Within DFT-PBE, Al3Ga3P2As4 [#31] (2/2 superlattice) is found to have a mean distance from Ga to its 4 nearest neighbours of 2.455 Å. Experiment gives Ba0.5Sr0.5TiO3 (alloy, Pm-3m) an optical gap of 3.96 eV (film). BaSrTi2O6 [#123] (2/2 superlattice) was studied in DFT-PBEsol, where its calculated band gap equals 1.75 eV. When Ir (Fm-3m) is measured, the product of resistivity and mean free path is 3.8 10⁻¹⁶ Ω m² (film, 295 K, by Fuchs' model, Fuchs-Sondheimer fit of resistivity against thickness). Within DFT (r2SCAN), fcc Ir [Fm-3m] is found to have a density of states within about 0.4 eV of the Fermi level of 0.910 states/eV per atom, a Drude plasma energy (mean over directions) of 10.70 eV and a resistivity times mean free path, ρλ (mean over directions) of 3.737 10⁻¹⁶ Ω m². In experiments on AlSb (F-43m), the band gap is 1.63 eV (300 K). AlSb was studied in GW (G0W0@PBEsol), where its calculated band gap equals 1.67 eV. Within optB86b-vdW, a 2D form of BiSbSeTe2 (2L, θ = 180°, Te atop Sb) (remark: doubtful) is found to have an ionization potential of 5.04 eV. A sheet of InGaSe2 (two layers, turned 180°, Se over a hollow) was studied in PBE+D3(BJ)+SOC, where its calculated smallest direct gap equals 0.988 eV. A 2D form of MoS2 (parallel-stacked bilayer, S on top of S) was studied in MS2, where its electron affinity equals 4.25 eV. LaYH2O4 [#6] (1/1 superlattice) was studied in DFT (r2SCAN), where its mean distance from La to its 7 nearest neighbours equals 2.472 Å and its mean distance from Y to its 7 nearest neighbours equals 2.366 Å. ordered Cd0.5Hg0.5Se [#156] (4/4 superlattice) was studied in PET-OMAD-S+D3(BJ) (machine-learned potential), where its volume equals 27.6 Å³ per atom. Within PET-MAD-S 1.6 (machine-learned potential), LiScSeS [#187] (3/3 superlattice) is found to have a formation energy of -1.75 eV per atom. A 2D form of GeSSe (parallel bilayer, S-on-Se stacking) was studied in PBEsol+D3 (remark: doubtful), where its work function equals 5.70 eV. Within DFT-PBE, MnCoCuAl [#99] (remark: not the ground state) is found to have a density of states within about 0.4 eV of the Fermi level of 0.545 states/eV per atom, a spin polarisation near the Fermi level of -4.57 % and a largest spin moment on one atom of 3.296 μB. SnSTe [#156] was studied in DFT (LDA) (remark: doubtful: it includes the strain energy of another functional's geometry), where its formation energy equals -0.21 eV per atom. Experiment gives LiBr (Fm-3m) a density of 3.464 g/cm³ (NaCl structure) and a = 5.501 Å (NaCl structure, 299 K). Within DFT-PBE, rock-salt LiBr [Fm-3m] is found to have a density of 3.446 g/cm³, a mean distance to the nearest neighbour of 2.755 Å, a lattice constant a of 5.511 Å and a mean distance from Br to its 6 nearest neighbours of 2.755 Å. Zr2CN [#129] was studied in DFT-PBE, where its density of states within about 0.4 eV of the Fermi level equals 0.222 states/eV per atom. ordered Mo0.5W0.5N [#156] (4/4 superlattice) was studied in DFT (r2SCAN), where its formation energy equals -0.39 eV per atom. Within DFT-PBEsol, MoWGe2Si2 [#99] (2/2 superlattice) is found to have a density of states within about 0.4 eV of the Fermi level of 0.165 states/eV per atom. A 2D form of CoO2 (parallel bilayer, O-on-Co stacking) was studied in PBE+D3(BJ), where its net magnetic moment equals 0.33 μB per atom. AgAuPdSn [Pmn21] was studied in MACE-MPA-0 (machine-learned potential), where its volume equals 18.4 Å³ per atom. ordered AlAs0.5P0.5 [#156] (3/3 superlattice) was studied in DFT-PBEsol, where its density equals 3.056 g/cm³, its mean distance to the nearest neighbour equals 2.404 Å, its lattice constant a equals 3.937 Å, its lattice constant c equals 19.41 Å, its mean distance from P to its 4 nearest neighbours equals 2.393 Å and its mean distance from As to its 4 nearest neighbours equals 2.440 Å. Within rVV10, InAuB2C2 [P-3m1] is found to have a calculated band gap of 0.00 eV. A 2D form of ordered In0.5Ga0.5S (parallel bilayer, S-on-In stacking) was studied in DFT-PBE, where its calculated smallest direct gap equals 1.456 eV. Within PBE+D3(BJ), a 2D form of YInCl2 (parallel-stacked bilayer, Cl on top of Cl) is found to have a lattice constant a of 3.608 Å, a mean distance to the nearest neighbour of 2.744 Å, a height between the outermost atoms of 15.60 Å and a spacing of the two layers' centres of 9.547 Å. FeCoSb2PS [Pm] (1 + 1 superlattice) was studied in RPBE, where its net magnetic moment equals 0.13 μB per atom.